Th3GeSi4 [Fdd2]
functional: HSE
magnetization M: 0.0 Bohr magnetons per atom

Cs2RbLuH6 [I4/m, tetragonal]
functional: PBEsol ΔSCF, scaled to measurement
est. first 4f-to-5d transition energy of Ce(III) in absorption: 2.01 eV

Ag2BeSiTe4 [I-4, tetragonal], H in an interstitial position (H(i))
functional: the study of a defect (r2SCAN, against HSE06's band edges)
ΔHf of the defect at EF = E_VBM + Eg/2 in its most favorable growth limit: 1.63 eV

BaCaSiO4 [Pnma, orthorhombic]
functional: r²SCAN
modulus of rigidity (G): 49 GPa
Young's modulus: 126 GPa

melilite-type Pb2ZnSi2O7
functional: r²SCAN
modulus of rigidity (G): 38 GPa
Young's modulus: 98 GPa

Ti8C3N4 [R-3m, rhombohedral]
functional: r²SCAN
calculated density: 5.07 g/cc
decomposition energy ΔEd (compound minus competing phases): 25 meV per atom
cohesive energy: 6.80 eV per atom
DOS(EF): 0.26 per eV per atom

ordered Ba0.5Ca0.5YF5 [I4/mmm, tetragonal]
functional: r2SCAN+rVV10
V/N: 14 Å³ per atom

Pt4Bi3Sb5 [P1, triclinic]
functional: r²SCAN
magnetization M: 0.0 Bohr magnetons per atom

TlGa5O8F2 [C2/m]
functional: rev-vdW-DF2
V/N: 12 Å³ per atom

(010)-oriented Cs2Ir2PtGe3 surface [Cmcm, orthorhombic]
functional: GGA-PBEsol
surface energy σ: 0.1 J m⁻²

(11-20)-oriented AlCrO3 surface [P6_3/mmc, hexagonal]
functional: r²SCAN
surface energy σ: 2.1 J m⁻²

LiPa2TaO8 [P2, monoclinic]
functional: r²SCAN
theoretical minimum vertical gap between the valence and conduction bands: 3.13 eV

Zr4C2SCl3 [P-3m1]
functional: r²SCAN
calculated density: 4.62 g/cc
decomposition energy ΔEd (compound minus competing phases): 35 meV per atom
cohesive energy: 6.16 eV per atom
DOS(EF): 0.26 per eV per atom

(201)-oriented Ni3CuZn4 surface [P4/mmm, tetragonal]
functional: RPBE
remark: on (201), nearest to Ni
DFT-RPBE H2 dissociation barrier starting from the gas-phase molecule: 0.19 eV
final-state energy EFS for H2 dissociation (adjacent fragments, RPBE): -0.72 eV

CuTaW3S8 [P6_3/mmc, hexagonal]
functional: r²SCAN
magnetization M: 0.0 Bohr magnetons per atom

(2-1-12)-oriented Hf3TaWSi3N surface [P-31m, trigonal]
functional: r²SCAN
E_vac − EF: 4.0 eV